Benchmark for SrZn2N2 (P-3m1)

Band gap: calculated: PBEsol+D3(BJ) 0.49 eV; r2SCAN 0.94 eV; revPBE 0.58 eV; TPSSh 1.18 eV; TASK 1.51 eV; GW (G0W0 from PBE) 0.73 eV; SOGGA11-X 3.36 eV; LDA 0.53 eV; PBE 0.48 eV; HSE06 1.65 eV; GLLB-SC 1.39 eV; PBEsol+SOC 0.51 eV; PBEsol 0.57 eV; HSE06 with spin-orbit coupling 1.65 eV | measured: 1.6 eV (powder)